DFT results

When the (1 1 1) face of cubic LiNi2Sn (space group Fm-3m) (spin-restricted) is calculated with r2SCAN, the surface energy per unit area is 1.21 J/m². We ran HSE06 on PtGeO4 (space group P2/m) and found that its computed band-gap energy is 1.43 eV. When trigonal YPtSbO6 (space group P312) is calculated with a learned potential, at 300 K with vibrations, on a structure that the potential relaxed and DFT didn't, the volume at room temperature from a machine-learned potential including vibrational effects is 12.60 Å³ per atom. We ran r2SCAN on cubic Y2Ir3Cu (space group P4332) and found that its volumetric mass density is 13.02 g/cm^3, its formation energy ΔEcp relative to the most competing phases is -33 meV per atom, its cohesive energy is 6.35 eV per atom and its density of states at the Fermi level is 0.59 per eV per atom. When rhombohedral Bi2Ge4Se7 (space group R-3m) is calculated with HSE06, the computed band-gap energy is 0.40 eV. We ran r2SCAN on monoclinic Rb2Si4O9 (space group P21/m) and found that its volume is 17.8 Å³ per atom. When rhombohedral Al4GeSiAs4 (space group R3m) (temperature: 300) is calculated with Boltzmann equation in r²SCAN, the isotropic average of the lattice thermal conductivity at room temperature at the r2SCAN level is 81.3 W/mK, the lowest principal lattice thermal conductivity at room temperature from the phonon Boltzmann equation with r2SCAN force constants is 70.77 W/mK, the max-to-min anisotropy ratio of the phonon thermal conductivity at room temperature from r²SCAN BTE calculations is 1.22, the mean relative spectral width of the phonon modes at room temperature from Boltzmann transport theory at the r²SCAN level is 0.24 % and the off-diagonal share of the lattice thermal conductivity at room temperature from r2SCAN Boltzmann transport is 0.26 %. When the (1 5 0) face of monoclinic Mg10N (space group C2/m) is calculated with r2SCAN, the surface energy per unit area is 0.71 J/m². We ran r2SCAN on orthorhombic Li2SiO3 (space group Cmc21) and found that its volume is 9.8 Å³ per atom. In the lab, it shows a volume of 9.84 Å³/atom (diffraction). We ran r2SCAN on rhombohedral Mg3PN (space group R-3c) and found that its formation energy from the elements is -0.89 eV per atom. We ran r2SCAN on the (0001) face of rhombohedral MgNi3O7 (space group R-3) (spin-restricted) and found that its valence band maximum below the vacuum level is 8.47 eV. We ran r2SCAN on tetragonal Li6Zn3Ge3O4N4F4 (space group I-4) (temperature: 300) and found that its r2SCAN BTE lattice thermal conductivity along c at room temperature is 6.67 W/mK.